PBE+D3(BJ) predicts that CuGaAsCl in R3m has a volume per atom of 17.8 Å3/atom.
DFT (PBEsol) predicts that ordered ZnSe0.5Te0.5 in #156 has a volume per atom of 25.1 Å3/atom.
PBE+D3(BJ) gives ordered W0.5Mo0.5S1.25Te0.75 in #8 (-1.5% biaxial strain in the (010) plane) a volume per atom of 20.3 Å3/atom.
PET-OMat-S (machine-learned potential) gives FeSb in P63/mmc a volume per atom of 17.5 Å3/atom.
DFT (LDA) gives Ga2AlP3 in #156 (+2% uniaxial strain along [0001]) a volume per atom of 20.3 Å3/atom.
rev-vdW-DF2 predicts that TaWMoP3 in #146 has a volume per atom of 14.9 Å3/atom.
As measured, SnSe2 (P-3m1) has a volume of 25.64 Å³/atom (diffraction). PBE+D3(BJ) gives CdI2-type SnSe2 a volume per atom of 25.6 Å3/atom.
PBE+D3(BJ) gives ZrSnS3Se in #156 a volume per atom of 22.8 Å3/atom.
PET-OMAD-S (machine-learned potential) predicts that ordered Hf0.25Zr0.75N in #187 has a volume per atom of 11.6 Å3/atom.
PET-MAD-S 1.6 (machine-learned potential) predicts that ordered Hf0.5Zr0.5GeSe4 in #25 (at 7.5 GPa) has a volume per atom of 21.8 Å3/atom.
PBE+D3(BJ) gives CdIn2Se4 in P-42m (-3.6% uniaxial strain along [100]) a volume per atom of 28.6 Å3/atom.
As measured, Sc3BSn (Pm-3m) has a volume of 19.10 Å³/atom (diffraction). DFT (PBEsol) gives Sc3BSn in #221 a volume per atom of 19.5 Å3/atom.
In the lab, unstrained AlCu (C2/m) shows a volume of 14.03 Å³/atom (diffraction). DFT (r2SCAN) predicts that AlCu in #2 (-2% uniaxial strain along [001]) has a volume per atom of 13.6 Å3/atom.
DFT (PBEsol) predicts that Co3NiFe8 in #221 has a volume per atom of 13.0 Å3/atom.
Experimentally, unstrained RbAu (Pm-3m) has a volume of 34.64 Å³/atom (diffraction). DFT (PBE) gives RbAu in #221 (-3% biaxial strain in the (001) plane) a volume per atom of 35.6 Å3/atom.
In experiments on NbO2 (I41/a), the volume is 11.72 Å³/atom (diffraction). DFT (PBEsol) gives rutile NbO2 in P42/mnm a volume per atom of 11.7 Å3/atom.